Computed values

CdBi2S4, two-dimensional crystal by PBEsol -> valence band maximum below the vacuum level 6.2 eV
tetragonal IrAl2 (P4/mmm) by PBEsol -> density of states within about 0.2 eV of the Fermi energy 0.306 states/eV per atom, average electron speed at the Fermi level 8.830 10⁵ m/s
In2GaPSb2 (Imm2) by LDA (remark: doubtful) -> Hill-averaged shear modulus GH 27.63 GPa, Young's modulus E in the Hill approximation 70.98 GPa, Poisson's ratio (Voigt–Reuss–Hill average) 0.284, HV (empirical estimate) 4.172 GPa, aggregate compressional wave velocity VP 4.077 km/s, polycrystalline transverse sound velocity 2.238 km/s
monoclinic ZnSnS2 (Pm) by MACE-MPA-0 (machine-learned potential) (remark: without LO-TO splitting) -> top zone-centre optical mode 282 cm⁻¹
copper by PBE -> volume per atom 12 Å^3/atom [experiment: volume = 11.49 Å³/atom (180 K, diffraction)]
tetragonal ordered CsCl0.5Br0.5 (P4mm) by PET-OMAD-S (machine-learned potential) -> formation energy per atom -1.9 eV/atom
AlB2-type chromium diboride (P6/mmm) by r²SCAN -> magnetic moment 0.7 μB per atom
Al4Se3S (P3m1), -3% biaxial strain in the (0001) plane by MACE-MPA-0+D3(BJ) (machine-learned potential) -> strain energy Es 18.58 meV per atom, ⟨σ∥⟩ (tension positive) -4.387 GPa
hexagonal ordered Ge0.75Si0.25 (P-6m2), -2% [0001] uniaxial strain by PBEsol -> volume per atom 22 Å^3/atom
rhombohedral indium gallium zinc oxide (R3m), +1% [11-20] uniaxial strain, lateral dimensions fixed by PBE -> strain energy Es 0.724 meV per atom, uniaxial stress (+ tensile, − compressive) 2.249 GPa
rhombohedral ordered MgGe0.5Si0.5O3 (R3) by WC (remark: doubtful: it includes the strain energy of another functional's geometry) -> formation energy per atom -2.5 eV/atom
trigonal ordered InTe0.25Se0.25S0.5 (P3m1) by PBE+D3(BJ) -> formation energy per atom -0.5 eV/atom
cubic tungstia, (001) plane strained biaxially by +1%, remaining dimensions unchanged by GW (G0W0 from PBE) -> computed bandgap 1.0 eV [experiment: unstrained WO3 (P21/c): band gap = 2.6 eV]
BeHg2 (Amm2) by PET-MAD-S 1.6 (machine-learned potential) -> volume per atom 21 Å^3/atom
trigonal CdMg2Bi2 (P-3m1) by PET-OMat-S (machine-learned potential) -> elastic stiffness coefficient c44 11.52 GPa, Poisson's ratio (Voigt–Reuss–Hill average) 0.435, aggregate compressional wave velocity VP 2.625 km/s, polycrystalline transverse sound velocity 0.891 km/s, θD from elastic constants 97.47 K
trigonal silicon(IV) sulfide (P3121) by PET-OMat-S+D3(BJ) (machine-learned potential) -> lowest optical-branch frequency at the BZ center (negative for an imaginary mode) 74.70 cm⁻¹